Calculated properties

* wurtzite CdSe (P63mc), Nb substituting for Cd, 12.5% Nb: r2SCAN unit cell dimension a 4.367 Å, c 7.046 Å, average bond length at the dopant site (4 nearest neighbors) 2.582 Å, volume change per atom 0.528 %
* Ni7PtGe8 (#8), Co at the Ni position (site 4 of 5), substituted fraction x = 1/14: r2SCAN unit cell dimension a 10.74 Å, b lattice parameter 6.927 Å, c 5.880 Å, average bond length at the dopant site (10 nearest neighbors) 2.569 Å, volume change per atom -0.301 %
* AlAsSe3 (#12): r²SCAN+D3(BJ) unit cell dimension a 17.19 Å, b lattice parameter 3.517 Å, c 10.07 Å
* Ni2B (#140), Cl at the B position, substituted fraction x = 1/8: r2SCAN unit cell dimension a 4.988 Å, c 4.356 Å, average bond length at the dopant site (10 nearest neighbors) 2.317 Å, volume change per atom 5.925 %
* SnCoTi (#62), Zn at the Sn position, substituted fraction x = 1/8: r2SCAN unit cell dimension a 8.256 Å, b lattice parameter 4.080 Å, c 5.913 Å, average bond length at the dopant site (10 nearest neighbors) 2.720 Å, volume change per atom -1.403 %
* MgAgAs-type PtTiGe, Mg at the Ge position, substituted fraction x = 1/8: r2SCAN unit cell dimension a 5.972 Å, average bond length at the dopant site (4 nearest neighbors) 2.621 Å, volume change per atom 1.253 %
* TaCrSr2O6 (#87): r2SCAN (remark: not the ground state) unit cell dimension a 5.562 Å, c 7.918 Å [expt.: a = 5.575, c = 7.881 Å (295 K, neutron powder diffraction)]
* CdAg2GeS4 (#121): r2SCAN unit cell dimension a 5.610 Å, c 11.70 Å
* Hf2CN (#141), O at the N position, substituted fraction x = 1/8: r2SCAN unit cell dimension a 4.577 Å, c 9.214 Å, average bond length at the dopant site (6 nearest neighbors) 2.362 Å, volume change per atom 0.122 %
* Th2NBiS (#119): r2SCAN unit cell dimension a 4.317 Å, c 13.63 Å, density ρ 9.404 g/cm^3, mean nearest-neighbour distance 2.791 Å, average distance from S to its 4 nearest neighbors 2.577 Å
* Al8WHf3 (#160), Zn at the Al position (site 2 of 4), substituted fraction x = 1/32: r2SCAN unit cell dimension a 5.182 Å, c 25.31 Å, average bond length at the dopant site (6 nearest neighbors) 2.571 Å, volume change per atom -0.276 %
* RuSc6P2 (#189): r2SCAN unit cell dimension a 7.193 Å, c 3.864 Å, density ρ 4.151 g/cm^3, mean nearest-neighbour distance 2.754 Å, min. internuclear distance 2.644 Å